First-principles data

Within HSE06, MgSnPb₃Se₅ (No. 8) is found to have a cell volume per atom of 27.3 A^3/atom. Within HSE06, the (0001) surface of In2Te3 (R-3c) (10.0 Å film) (remark: doubtful: it includes the strain energy of another functional's geometry) is found to have a γ_surf of 0.00 J m-2. The point defect Ge_Sn (site 2 of 2) in NbPd₁₂Sn₃ (No. 123) (on 1 of 6 sublattice sites) was studied in r2SCAN, where its substitutional energy equals 0.66 eV. The point defect V_Se[0] (site 3 of 3) in Zn₈S₅Se₃ (No. 160) (48-atom cell, μi = μi(pure element)) was studied in r2SCAN, where its energy of formation equals 3.69 eV. The point defect Mn_Li in layered lithium niobite (on 1 of 8 sublattice sites) was studied in r2SCAN, where its calculated maximum gap around the Fermi energy equals 1.673 eV and its calculated gap between the highest occupied and lowest unoccupied levels equals 0.000 eV. Zr3SnSe6Te2 (P1) was studied in r²SCAN+D3(BJ), where its density of states within about 0.4 eV of the Fermi energy equals 0.226 states/eV per atom. gallium arsenide (No. 136) was studied in CHGNet 0.3.0 (machine-learned potential), where its cell volume per atom equals 25.0 A^3/atom. Experiment gives GaAs (F-43m) a volume of 22.59 Å³/atom (diffraction). TiW₃N₄ (No. 44) was studied in PBEsol, where its density of states within about 0.4 eV of the Fermi energy equals 0.382 states/eV per atom. Within MS0, a (110)-oriented surface of La₅YAg₄ (No. 123) (10.6 Å thick) is found to have a density of states within about 0.2 eV of the Fermi energy of 1.106 states/eV per atom. The point defect Cu_Ag in Mg₂La₃Ag (No. 123) (on 1 of 4 sublattice sites) was studied in v2-sregTM, where its density of states within about 0.4 eV of the Fermi energy equals 1.071 states/eV per atom. A (001)-oriented surface of LuAgTe₂ (No. 113) (9.2 Å thick) was studied in HSE06, where its calculated minimum direct band gap equals 2.583 eV. The point defect Cᵢ[0] in Ca₂Cu₄ZnGe₃ (No. 115) (30-atom cell, μi = μi(pure element)) was studied in r²SCAN+rVV10, where its energy of formation equals 3.05 eV.